Computed values

| Crystal | Space group | Method | Result | experiment |
|---|---|---|---|---|
| MgScRh | I4mm | DFT (r2SCAN) | softest optical mode frequency at q = 0 (negative if unstable) 176.3 cm⁻¹ | - |
| D019 MoCo3 | P63/mmc | DFT-PBEsol | formation energy -0.1 eV per atom | formation enthalpy -21.2 kJ/mol (298 K, solid-electrolyte emf data) |